Formula; Symmetry; Case; Method; Remark; Result; lab value
NS2O; P-1; at 6 GPa; r2SCAN+D3(BJ); -; lowest ω_opt(Γ) (< 0 if imaginary) 41.34 cm-1; -
hexagonal diamond tin; -; -1.5% biaxial strain in the (0001) plane; WC; -; average volume per atom 34.7 Å^3/atom; unstrained Sn (I41/amd): volume = 27.05 Å³/atom (diffraction)
rhodium monoboride; P63/mmc; -; vdW-DF3-opt1; -; lowest ω_opt(Γ) (< 0 if imaginary) 207.8 cm-1; -
GaAl3As3Sb; Cm; -; hybrid DFT (HSE06); without LO-TO splitting; maximum zone-center phonon frequency (no LO-TO splitting) 363 cm-1; -
InCsBr3; Imm2; -4.5% biaxial strain in the (001) plane, other dimensions held; SevenNet-0 (machine-learned potential); -; "strain energy per atom 11.84 meV per atom; ⟨σ_∥⟩ (tension positive) -1.029 GPa"; -
ordered Mg0.25Cd0.25Zn0.5Te; P-4m2; -; PET-OMat-S (machine-learned potential); -; "elastic stiffness coefficient c44 22.57 GPa; ν_H 0.309; speed of sound (longitudinal, polycrystalline) 3.483 km s⁻¹; speed of sound (shear waves, polycrystal) 1.831 km s⁻¹; elastic-constant Debye temperature T_D 191.2 K"; -
D022 Pt3Ta; -; -; DFT (r2SCAN); -; ΔE_f -0.76 eV per atom; -
Pt10RhIr; C2/m; +3% biaxial strain in the (001) plane; DFT (r2SCAN); -; "longest Ir bond length in the first coordination shell 2.850 Å; strain perpendicular to the (001) plane -4.004 %"; -